Simulation summary

formula & symmetry & case & method & remark & incompressibility [GPa] & measured \\
\hline
TiPt7 & Fm-3m & - & PET-OMat-S (machine-learned potential) & - & 232 & - \\
CdHg5S5Se & P3m1 & - & DFT-r2SCAN & - & 57 & - \\
Fe5Co2Ni5 & C2/m & - & MACE-MPA-0 (machine-learned potential) & - & 174 & - \\
Fe2Pd9Bi & I4/mmm & ordered, space group I4/mmm, 67% unlike pairs & SevenNet-l3i5 (machine-learned potential) & not the ground state & 180 & - \\
K2Ca2SbBi & P4mm & - & PET-OMAD-S (machine-learned potential) & - & 18 & - \\
Ce2Ru2Al2C & C2/m & - & PET-OMat-S (machine-learned potential) & - & 89 & - \\
NiAuZn10 & Imm2 & - & PET-OMat-S (machine-learned potential) & - & 93 & - \\
Na2CdGeS4 & I-42m & - & PET-MAD-S 1.6 (machine-learned potential) & - & 40 & - \\
VCo6Ge6 & P6/mmm & - & PET-OMat-S (machine-learned potential) & - & 170 & - \\
CsLi2Cl3 & P-4m2 & - & DFT (LDA) & - & 28 & - \\
Rb3RhH6 & Fm-3m & - & DFT-PBEsol & - & 25 & - \\
Ag2MgS2 & P21/c & - & DFT-PBEsol & - & 68 & - \\
Sc2SbSe & R-3m & with the lattice vectors of Sc2SbTe & MACE-MPA-0 (machine-learned potential) & - & 39 & - \\
V2PtPdGa2 & P-6m2 & - & DFT-PBEsol & not the ground state; doubtful & 186 & - \\
spinel MgV2O4 & - & - & PET-OMat-S (machine-learned potential) & not the ground state & 161 & - \\
MgZn3S2Se2 & Pmm2 & - & PET-MAD-S 1.6 (machine-learned potential) & - & 64 & - \\
Cu2C3S3 & P-1 & - & PET-OMAD-S (machine-learned potential) & - & 44 & - \\
Mg4La4CdHg3In4 & P-43m & - & DFT-PBEsol & - & 55 & - \\
ReCoIn & I4mm & - & DFT-PBEsol & - & 198 & - \\
Ti3C2N & Immm & - & PET-OMat-S (machine-learned potential) & - & 248 & - \\
KCdInCl6 & P312 & - & DFT-r2SCAN & - & 19 & - \\
Co6In5Al & Cmmm & - & MACE-MPA-0 (machine-learned potential) & - & 132 & - \\
LaFeO3 & Imma & - & PET-OMat-S (machine-learned potential) & - & 154 & LaFeO3 (Pnma): bulk modulus = 170 GPa (powder, 290 K, high-pressure neutron diffraction to 5.5 GPa) \\
FeTi2Si2 & Immm & - & SevenNet-0 (machine-learned potential) & - & 173 & - \\